Calculated properties

NbVS3Te (P3m1) / PBE+D3(BJ) / formation energy from the elements: -0.91 eV/atom
InAuO (P4222) / GGA-PBE / mean density of states in a window of roughly ±0.4 eV centred on E_F: 0.232 states/eV per atom
LuPO4 (P6422) / PBE+D3(BJ) (remark: doubtful: it includes the strain energy of another functional's geometry) / formation energy from the elements: -2.92 eV/atom [lab value: LuPO4 (I41/amd): formation enthalpy -1956 kJ/mol (powder, 298.15 K, oxide-melt solution calorimetry)]
rock-salt InN (Fm-3m), biaxially strained by +0.8% in the (001) plane / RPBE (remark: doubtful) / mean density of states in a window of roughly ±0.2 eV centred on E_F: 0.029 states/eV per atom